DFT results

Compound, Space group, Case, Theory, Remark, Result, experiment
LaNb2Al4, I4/mmm, -, GGA-PBEsol, -, lowest optical phonon at the zone centre (negative if imaginary) 110.5 cm⁻¹, -
intermetallic RhPd8, I4/mmm, "neutral rhodium-on-palladium antisite defect (next to 10 Pd and 2 Rh), 27-atom cell, Rh-rich", HSE06, doubtful: it includes the strain energy of another functional's geometry, defect formation energy 0.35 eV, -
WTi2Si2C5, R3m, "neutral W-on-Si antisite (site 1 of 2), 40-atom cell", r²SCAN, -, mean outward shift of the defect site's first shell of neighbours 0.049 Å; largest shift of a host atom 0.086 Å, -
thulium nickel phosphide (TmNi2P2), I4/mmm, "(100) slab, 3.8 Å film", vdW-DF-cx+U+SOC, doubtful, work function 4.04 eV, -
ordered Cd0.6Hg0.4Se (11-20) surface, R3m, 6.5 Å film, r²SCAN, -, calculated smallest direct gap 1.418 eV, -
SrGe2I6, -, "neutral iodine vacancy (next to 1 Ge and 2 Sr) in a sheet, 27-atom cell", r²SCAN, -, net spin moment of the cell 1 μB; largest spin moment on one atom 0.271 μB, -
ordered Ga0.75Al0.25As0.5Sb0.5, P1, "neutral interstitial hydrogen atom, 32-atom cell", LDA, doubtful, net spin moment of the cell 0.133 μB; largest spin moment on one atom 0.036 μB, -
ordered InP0.6As0.4, C2, -, optB88-vdW, doubtful: the gap is so narrow that the bands may be crossed or inverted, calculated band gap 0.07 eV, "InP0.6As0.4 (alloy, F-43m): band gap 0.93 eV (film, 4 K, photoluminescence)"
ilmenite-type cadmium metastannate, -, -, DSH, -, calculated widest gap near the Fermi level 3.839 eV; calculated gap between filled and empty levels 3.839 eV, band gap 3.07 eV (ilmenite)
intermetallic W2MoAl8, C2/m, "mercury atom occupying an aluminum lattice site (next to 7 Al and 5 W), 1 in 24", HSE06, -, substitution energy 2.34 eV, -
potassium platinum gold oxide (K5PtAuO2), P4/mmm, -, GGA-PBEsol, -, calculated gap between filled and empty levels 0.000 eV, -
SnGeO3, R-3, -, LDA, -, median energy of the optical transitions 6.550 eV, -
ordered Cd0.4Zn0.6Se0.1S0.3Te0.6, Cm, -, r²SCAN, -, volume 27.6 Å³/atom, -
intermetallic YbZnSn, -, "(11-20) surface slab, about 9 Å thick, with Si for the outermost Sn", HSE06, -, density of states within about 0.2 eV of the Fermi level 0.275 states/eV per atom, -
GaAl5P3As3, Pm, "neutral phosphorus self-interstitial, 24-atom cell, from the pure elements", HSE06, doubtful: it includes the strain energy of another functional's geometry, defect formation energy 3.78 eV, -
BeCN2 (110) surface, I-42d, 10.9 Å film, r²SCAN, -, ionization energy 6.81 eV, -
strontium magnesium sulfide (Sr2MgS3), P-3m1, "neutral strontium vacancy, 24-atom cell, from the pure elements", BLYP, doubtful: it includes the strain energy of another functional's geometry, defect formation energy 6.61 eV, -
Pb4SnSSe4 (010) surface, C2/m, 8.5 Å film, HSE06, -, ionization energy 4.72 eV, -
intermetallic Ni3Pt5Pd6Al2, C2, -, SevenNet-l3i5 (machine-learned potential), -, energy of formation -0.33 eV/atom, -
intermetallic TaPtZn2, P4mm, -, GGA-PBEsol, -, elastic constant C13 136.9 GPa; elastic constant C33 189.6 GPa; elastic constant C44 111.9 GPa; Poisson's ratio (Hill average) 0.300; longitudinal speed of sound in a polycrystal 4.336 km/s; transverse speed of sound in a polycrystal 2.319 km/s, -
palladium germanide (Pd2Ge), P31m, "arsenic atom occupying a germanium lattice site (site 2 of 2), 1 in 9", r²SCAN, -, density of states within about 0.4 eV of the Fermi level 0.209 states/eV per atom, -
AgCu9, Cmmm, -, GGA-PBEsol, -, elastic Debye temperature 352.1 K, -
chalcopyrite CdGeAs2, I-42d, "Cr substituting for Ge, 25% Cr", LDA, -, net spin moment of the cell 2 μB; largest spin moment on one atom 2.099 μB, -
NiAs-type magnesium selenide (10-10) surface, P6_3/mmc, 10.0 Å film, MS2, doubtful: it includes the strain energy of another functional's geometry, surface energy 0.68 J/m2, -
Bi2Te3, Pnma, "sheet, 1 layer", r2SCAN+rVV10, -, hole mass (harmonic mean over directions) 0.797 m_e, -
intermetallic MgZrPtAg (110) surface, F-43m, 9.3 Å film, LDA, -, density of states within about 0.2 eV of the Fermi level 0.648 states/eV per atom, -
B4P3As (11-20) surface, P3m1, 6.5 Å film, optPBE-vdW, -, electron affinity 4.47 eV, -
Cd6S4SeTe, R3, "In substituting for Cd (next to 3 S and 1 Se), 1 in 12", r²SCAN, "doubtful: the moment doesn't fit the electron count, so bands are partly filled on this k-mesh", net spin moment of the cell 0.778 μB; largest spin moment on one atom 0.199 μB, -
Al4B3P3As4, R3m, "neutral phosphorus vacancy (site 1 of 3), 56-atom cell, from the pure elements", HSE06, doubtful: it includes the strain energy of another functional's geometry, defect formation energy 3.95 eV, -
Li2CeN2, P-3m1, "S substituting for N, 1 in 12", r²SCAN, -, net spin moment of the cell 1 μB; largest spin moment on one atom 0.341 μB, -
pyrite-type copper disulphide, -, "neutral copper vacancy, 24-atom cell, S-rich", r²SCAN, -, defect formation energy 0.49 eV, -
intermetallic TiTa5Ni2, P-4m2, -, EAM (force field), -, bulk modulus 130 GPa, -